DFT results

* PbO, nanosheet: SevenNet-0 (machine-learned potential) (remark: without LO-TO splitting) highest zone-center phonon 440 cm⁻¹
* TaMoS4 in P-6m2: DFT (LDA) (remark: without LO-TO splitting) highest zone-center phonon 451 cm⁻¹
* CdHgSTe in P3m1, -1.5% biaxial strain in the (0001) plane: DFT-PBE (remark: without LO-TO splitting) highest zone-center phonon 242 cm⁻¹
* InAl3C3 in P-6m2: PET-MAD-S 1.6 (machine-learned potential) (remark: without LO-TO splitting) highest zone-center phonon 734 cm⁻¹
* SiSn in Pmma, -2.4% biaxial strain in the (001) plane: GFN1-xTB (tight binding) (remark: without LO-TO splitting) highest zone-center phonon 484 cm⁻¹
* 2H delafossite CuGaO2, under biaxial strain of +3% in the (0001) plane, other dimensions fixed: DFT-PBEsol (remark: without LO-TO splitting) highest zone-center phonon 708 cm⁻¹; vs measured: unstrained CuGaO2 (rhombohedral delafossite, R-3m): highest zone-centre phonon 729 cm⁻¹ (Raman spectroscopy)
* ordered Ge0.5Si0.5O2 in Cmmm, #65, uniaxial [100] strain of -2.4%: DFT-PBEsol (remark: without LO-TO splitting) highest zone-center phonon 900 cm⁻¹
* Fe6CoNi in Amm2, #38: EAM (force field) (remark: without LO-TO splitting) highest zone-center phonon 317 cm⁻¹